First-principles data

## Ti3Ir2Pt in P4/mmm, +1.2% biaxial strain in the (001) plane
PET-OMAD-S (machine-learned potential) results
remark: without LO-TO splitting
top zone-centre optical mode: 293 cm^-1

## A15 V3Sn in #223, -1.5% uniaxial deformation along [110], cell otherwise fixed
HSE06 results
remark: without LO-TO splitting
top zone-centre optical mode: 276 cm^-1

## C54 TiSi2 in #70, under uniaxial strain of -1.2% in the [100] direction
r2SCAN results
remark: without LO-TO splitting
top zone-centre optical mode: 442 cm^-1

## Zr3SnO8 in P-43m
LDA results
remark: without LO-TO splitting
top zone-centre optical mode: 709 cm^-1

## orthorhombic VIr, under uniaxial strain of -1.2% in the [010] direction
SG4 results
remark: without LO-TO splitting
top zone-centre optical mode: 335 cm^-1

## YGe3 in #63
HSE06 results
remark: without LO-TO splitting
top zone-centre optical mode: 256 cm^-1

## Ba2Sr2P2O in I4/mmm
r2SCAN results
remark: without LO-TO splitting
top zone-centre optical mode: 341 cm^-1

## Zr4RuPd in #123
SevenNet-l3i5 (machine-learned potential) results
remark: doubtful: it relaxed to a cell whose proportions differ from the given one's by over 8%; without LO-TO splitting
top zone-centre optical mode: 178 cm^-1

## Fr2CsK3I6 in C2/m
r2SCAN results
remark: without LO-TO splitting
top zone-centre optical mode: 105 cm^-1

## Zr3CoAu5Al3 in #44
r2SCAN results
remark: without LO-TO splitting
top zone-centre optical mode: 279 cm^-1

## CsSnGaF6 in P1
PET-MAD-S 1.6+D3(BJ) (machine-learned potential) results
remark: doubtful: this method may have relaxed the cell to another structure than the given one; without LO-TO splitting
top zone-centre optical mode: 567 cm^-1

## Y2GeO5 in #36
MACE-MPA-0 (machine-learned potential) results
remark: without LO-TO splitting
top zone-centre optical mode: 768 cm^-1

## PtAlSn in F-43m
PBEsol results
remark: without LO-TO splitting
top zone-centre optical mode: 223 cm^-1

## LuAuOSe in #67
HSE06 results
remark: without LO-TO splitting
top zone-centre optical mode: 515 cm^-1

## CdI2-type SiS2, +1% uniaxial deformation along [11-20], cell otherwise fixed
PBEsol+D3(BJ) results
remark: without LO-TO splitting
top zone-centre optical mode: 580 cm^-1
experimental value: unstrained SiS2 (bulk chain structure of edge-sharing tetrahedra, Ibam): highest zone-centre phonon 630 cm⁻¹ (Raman)

## ScTiAg in #129
PET-OMAD-S (machine-learned potential) results
remark: without LO-TO splitting
top zone-centre optical mode: 283 cm^-1